HSE predicts that Ba2FeTaO6 (space group Fm-3m) (remark: not the ground state) has a lowest zone-center optical phonon frequency (negative if imaginary) of 123.5 cm-1.
HSE predicts that CoRuAu2 intermetallic (space group I-4m2) (on the lattice of RuRhAu2) has a net spin moment of 1.16 μB/atom.
GGA-PBEsol predicts that famatinite Cu3SbS4 (-1% uniaxial strain along [100]) has a calculated band gap E_g of 0.00 eV. In experiments on unstrained Cu3SbS4 (famatinite, I-42m), the band gap is 0.74 eV (298 K).
DFT-LDA gives the rubidium zirconium chloride Rb2ZrCl6 (space group R-3) an average volume per atom of 26.1 A^3/atom. Experiment gives Rb2ZrCl6 (Fm-3m) a volume of 29.29 Å³/atom (diffraction).
PET-OMAD-S (machine-learned potential) predicts that ZrIrBi intermetallic (space group F-43m) has a bulk modulus of 132 GPa.
HSE predicts that double perovskite Sr2AlTaO6 has a calculated band gap E_g of 5.27 eV.
MACE-MPA-0 (machine-learned potential) gives the osmium silicide OsSi2 (space group Fm-3m) (on the lattice of FeSi2) (remark: without LO-TO splitting) a top zone-centre optical mode of 421 cm-1.
HSE predicts that the barium magnesium aluminum silicide BaMgAl2Si (space group Imm2) has a mean density of states in a window of roughly ±0.2 eV centred on E_F of 0.203 states/eV per atom.
GGA-PBEsol gives RbLi2BiBr3Cl3 (space group P1) a polycrystalline transverse sound velocity of 1.362 km/s and a Debye temperature from elastic wave velocities of 143.4 K.
r²SCAN gives Cs2Sr2PBi (space group P4mm) (-1.5% biaxial strain in the (100) plane) a strain energy of 2.496 meV atom⁻¹ and an avg. in-plane stress (+ = tension) of -0.610 GPa.
PET-OMAD-S (machine-learned potential) predicts that Sc6ZnHg2Al3 intermetallic (space group Cmmm) has a bulk modulus of 76 GPa.
GGA-PBEsol gives AuNi7 (space group Fm-3m) (remark: without LO-TO splitting) a top zone-centre optical mode of 310 cm-1.